[GGA-PBE] L12 YPt3: volume per atom = 17.5 Å³ per atom; vs experimental value: volume = 16.84 Å³/atom (diffraction)
[GGA-PBE] ruthenium nickel germanide (RuNi2Ge) (Fm-3m, no. 225): volume per atom = 12.5 Å³ per atom